DFT results

r²SCAN predicts that HfSiO4 in Fmmm, no. 69 (remark: doubtful: it includes the strain energy of another functional's geometry) has a formation energy of -3.24 eV/atom. In the lab, HfSiO4 (I41/amd) shows a formation enthalpy of -2050 kJ/mol (powder, 298 K, drop solution calorimetry).

GGA-PBEsol predicts that SnGeO4 in Pc, no. 7 has a formation energy of -1.50 eV/atom.

GGA-PBEsol gives CaZn2As2 in P-3m1, no. 164 (remark: doubtful: it includes the strain energy of another functional's geometry) a formation energy of -0.64 eV/atom.

PBE+D3(BJ) predicts that β-Ga2O3 in C2/m (remark: doubtful: it includes the strain energy of another functional's geometry) has a formation energy of -1.88 eV/atom. Measurements on it find a formation enthalpy of -1089.1 kJ/mol (monoclinic, 298 K).

rev-vdW-DF2 gives Ge2SeS in Pmc21 a formation energy of -0.32 eV/atom.

GGA-PBE gives YGaO3 in R3c a formation energy of -2.62 eV/atom.

DFT-LDA predicts that a sheet of Fe2PCl in P4mm (1 layer) (remark: doubtful: it includes the strain energy of another functional's geometry) has a formation energy of -0.21 eV/atom.

PBE+D3(BJ) gives Nb2W2Se7Te in Cm, no. 8 a formation energy of -0.64 eV/atom.

PET-OMat-S (machine-learned potential) gives FeCoPt2 in Pmmm, no. 47 a formation energy of -0.17 eV/atom.

DFT-LDA gives PtNiSi2 in P4mm (remark: doubtful: it includes the strain energy of another functional's geometry) a formation energy of -0.56 eV/atom.

GGA-PBE gives Ba6SiGeO10 in I-42m, no. 121 (remark: doubtful: it includes the strain energy of another functional's geometry) a formation energy of -2.61 eV/atom.

rSCAN predicts that a 2D sheet of Mg4I5Br3 in Cm, no. 8 (layer count 1) (remark: doubtful: it includes the strain energy of another functional's geometry) has a formation energy of -1.52 eV/atom.